We ran HSE06 on SnP₂O₇ in P6₃/m and found that its theoretical band gap Eg is 6.33 eV.

When Tl₂Sb₂O(PO₄)₂ in P2₁ is calculated with r²SCAN, the theoretical band gap Eg is 3.08 eV.

We ran HSE06 on ZnAl₂GeN₄ in I4̄2m and found that its theoretical band gap Eg is 4.23 eV.

We ran HSE06 on Cs2NaPt3IrTe6 in R-3m and found that its theoretical band gap Eg is 1.63 eV.

When Y₃Zr₉Pt₉Au₃Sb₁₆ in R3 is calculated with HSE06, the theoretical band gap Eg is 0.99 eV.

We ran DD-RSH-CAM with spin-orbit coupling on Na₂LaSbS₄ in C2 and found that its theoretical band gap Eg is 2.21 eV.

We ran r²SCAN on ordered Hf₀.₅Ti₀.₅O₂ in P2₁/c and found that its theoretical band gap Eg is 3.45 eV. As measured, Hf0.5Ti0.5O2 (orthorhombic, Pbcn) has an optical gap of 3.42 eV (film, annealed, indirect allowed transition, XPS Hf:Ti 0.38:0.62, optical absorption).

We ran HSE06+D3 on AlTeBr in Pbca and found that its theoretical band gap Eg is 3.39 eV.

We ran HSE06+D3 on BONH₂ in P1̄ and found that its theoretical band gap Eg is 6.11 eV.

When CdBe₄Te₅ in P4̄m2 is calculated with HSE06, the theoretical band gap Eg is 2.38 eV.

We ran HSE06 on BiSbTe2Se in R3m and found that its theoretical band gap Eg is 0.73 eV.

When Ag₂MgSiTe₄ in I4̄ is calculated with HSE06, the theoretical band gap Eg is 1.78 eV.

We ran HSE06 on CuAlS₂ in P4₁2₁2 and found that its theoretical band gap Eg is 3.25 eV. Experiment gives CuAlS2 (I-42d) a band gap of 3.49 eV (300 K, optical).

When Na₂LiP₇ in P1̄ is calculated with r²SCAN, the theoretical band gap Eg is 2.19 eV.

We ran r²SCAN on Hf₃TiSn₄O₁₂ in R3̄ and found that its theoretical band gap Eg is 1.85 eV.

We ran PBEsol on YMgAl in P6₃/mmc and found that its theoretical band gap Eg is 0.00 eV.

When Cu₃GaS₄ in I4̄2m is calculated with r²SCAN, the theoretical band gap Eg is 0.00 eV.

We ran HSE06 on Sb₂O₃ in P2₁2₁2₁ and found that its theoretical band gap Eg is 3.55 eV. When Sb2O3 (phase not stated) is measured, the band gap is 4.2 eV.

We ran HSE06 on AgSi₂AsP₂ in Imm2 and found that its theoretical band gap Eg is 0.00 eV.

When ordered ZnSe₀.₂S₀.₈ in I4̄m2 is calculated with HSE06, the theoretical band gap Eg is 3.05 eV.

We ran HSE06 on RhTiSbO₆ in P4₂nm and found that its theoretical band gap Eg is 2.76 eV.

When ScBeCF in R3̄m is calculated with HSE06, the theoretical band gap Eg is 2.24 eV.

We ran HSE06 on SrMnBiH in P4/nmm and found that its theoretical band gap Eg is 0.87 eV.

When MgAl₂SiO₆ in R3 is calculated with r²SCAN, the theoretical band gap Eg is 6.74 eV.

When anatase (TiO₂) is calculated with DD-r2SCANH, the theoretical band gap Eg is 3.94 eV. When it is measured, the band gap is 3.2 eV (anatase).

We ran r2SCAN+U on Cr₃Rh₂O₁₂ in Pbcn and found that its theoretical band gap Eg is 0.74 eV.

We ran HSE06 on MgB₂C₂ in Pnnm and found that its theoretical band gap Eg is 2.25 eV.

When tetragonal SiS₂ is calculated with HSE06, the theoretical band gap Eg is 4.03 eV.

When wurtzite GaAs in P63mc is calculated with r²SCAN, the theoretical band gap Eg is 0.91 eV. Experiment gives GaAs (phase not stated) a band gap of 1.43 eV (low-temperature grown).

We ran HSE06 on Rh₂GeO₅ in P1̄ and found that its theoretical band gap Eg is 2.47 eV.

When Rb₄CaO₃ in Cc is calculated with r²SCAN, the theoretical band gap Eg is 2.43 eV.

We ran HSE06 with spin-orbit coupling on Rb₂PdAs₂ in Cmcm and found that its theoretical band gap Eg is 1.58 eV.